DFT results

* ZrTi2N3 (110) (I4/mmm, tetragonal), 8.7 Å film: PBE DOS near E_F (about ±0.2 eV) 0.481 states/eV per atom
* Ta3Ge5Si (001) (C2, monoclinic), 13.5 Å film: r²SCAN (remark: doubtful: it includes the strain energy of another functional's geometry) surface energy per unit area 1.84 J m⁻²
* chalcopyrite-type ZnGeP2 (110), 5.8 Å film: PBE CBM depth below vacuum 5.08 eV; vs observed: ZnGeP2 (I-42d): electron affinity = 3.58 eV
* In5GaN6 (P3m1, trigonal): PBE lattice constant a 3.516 Å, unit-cell edge length c 17.13 Å
* 2H-WSe2 (P6_3/mmc, hexagonal), under +0.8% of biaxial strain in the (0001) plane: GFN1-xTB (tight binding) computed largest energy gap near the Fermi level 1.356 eV, computed HOMO-LUMO energy gap ΔE_HL 1.356 eV; vs observed: unstrained WSe2 (2H, P63/mmc): band gap = 1.2 eV (bulk, indirect)
* corundum-type In2O3 (0001), 9.7 Å film: r²SCAN CBM depth below vacuum 4.86 eV; vs observed: In2O3 (Ia-3): electron affinity = 4.45 eV
* Na2Li2Ta3NbO12 (R3, rhombohedral): LDA (remark: doubtful: it includes the strain energy of another functional's geometry) formation energy referenced to the R3 phases of NaLiTa2O6 and NaLiNb2O6 0.498 meV per atom
* SiGe (P3m1, trigonal): r²SCAN average volume per atom 21.4 Å^3/atom
* TaMo3S8, 2D sheet: PBEsol work function φ 5.93 eV
* ZrNb2 (Fd-3m, cubic): PBEsol lattice constant a 7.757 Å
* H4CdZnO4 (P2/m, monoclinic), 2D sheet, 2 layers: r2SCAN+rVV10 CBM depth below vacuum 1.59 eV
* YCo2Ge2 (I4/mmm, tetragonal): r²SCAN DOS near E_F (about ±0.2 eV) 0.506 states/eV per atom
* AuCu (100) (Pmmn, orthorhombic), 4.2 Å film: LDA (remark: doubtful: it includes the strain energy of another functional's geometry) surface energy per unit area 1.73 J m⁻²
* Sn2Si3C5 (P3m1, trigonal), B replacing C (site 5 of 5), 1 in 15: AM05 computed largest energy gap near the Fermi level 1.143 eV, computed HOMO-LUMO energy gap ΔE_HL 0.000 eV
* Ni2HgSi (110) (P4/mmm, tetragonal), 16.1 Å film: PBE surface energy per unit area 0.89 J m⁻²
* HgP4 (P2_1/c, monoclinic), neutral vacant P site (next to 2 P), 40-atom cell, P-rich: r²SCAN E_f 1.42 eV
* PbSO3, 2D sheet: PBEsol (remark: doubtful) hole effective mass (harmonic mean over directions) 4.526 m₀
* LiAl (R-3m, rhombohedral), under +2% of biaxial strain in the (111) plane: PBEsol lattice constant a 4.558 Å, unit-cell edge length c 10.88 Å
* InSb, (110)-oriented slab, about 9 Å thick, with As for the outermost Sb: HSE06@PBE computed min. direct gap 0.953 eV
* ZrTa4C5 (C2/m, monoclinic), neutral vacant C site (next to 5 Ta and 1 Zr), 30-atom cell: PBE DOS near E_F (about ±0.4 eV) 0.316 states/eV per atom
* B2 TiCo: vdW-DF DOS near E_F (about ±0.2 eV) 1.063 states/eV per atom, ⟨v_F⟩ 3.102 10⁵ m/s, spin polarization ratio near the Fermi energy 21.33 %, maximum spin magnetic moment on a single atom 0.760 μ_B
* In2GaAl2P5 (R3m, rhombohedral), Ge replacing In (site 1 of 2), 1 in 8: PBEsol computed largest energy gap near the Fermi level 0.768 eV, computed HOMO-LUMO energy gap ΔE_HL 0.000 eV
* 2H-ZnSe (10-10), 6.9 Å film: HSE06@PBE CBM depth below vacuum 3.46 eV; vs observed: ZnSe (F-43m): electron affinity = 3.9 eV
* HfZrTi2Si8 (Cm), W substituting for Ti, 1 in 4: PBE DOS near E_F (about ±0.4 eV) 0.369 states/eV per atom
* Ti2CoPtSi2 (P2_1/m, monoclinic): PBEsol formation enthalpy -0.98 eV atom⁻¹
* Pt3CuAl4 (R3, rhombohedral): AM05 (remark: doubtful) DOS near E_F (about ±0.4 eV) 0.219 states/eV per atom
* Fe4Co3Pd (Im-3m), neutral Fe vacancy, 32-atom cell: r²SCAN DOS near E_F (about ±0.4 eV) 0.519 states/eV per atom, spin polarization ratio near the Fermi energy -48.84 %, M_tot per cell 67.66 μ_B, maximum spin magnetic moment on a single atom 3.108 μ_B
* Ta2AsP (Imm2, orthorhombic), Si replacing P, 1 in 9: PBE (remark: doubtful: the average over energy may be far from the value at the Fermi level itself, and can even change the other way) DOS near E_F (about ±0.4 eV) 0.226 states/eV per atom
* SiC (100) (Ama2, orthorhombic), 4.3 Å film: PBEsol surface energy per unit area 0.68 J m⁻²; vs observed: SiC (phase not stated): mean surface energy = 2.8 J/m² (ceramic)
* InGa3N4 (P63mc), neutral In vacancy, 32-atom cell: LDA computed largest energy gap near the Fermi level 0.322 eV, computed HOMO-LUMO energy gap ΔE_HL 0.000 eV; vs observed: In0.25Ga0.75N (alloy, wurtzite, P63mc): band gap = 2.71 eV (film, spectroscopic ellipsometry)
* GaAl4P5 (I-4, tetragonal), neutral vacant Al site, 30-atom cell, from the pure elements: revPBE (remark: doubtful: it includes the strain energy of another functional's geometry) E_f 4.97 eV
* GaAl3O6 (R3, rhombohedral), neutral vacant Al site (site 3 of 3), 40-atom cell: PBE M_tot per cell 3 μ_B, maximum spin magnetic moment on a single atom 0.465 μ_B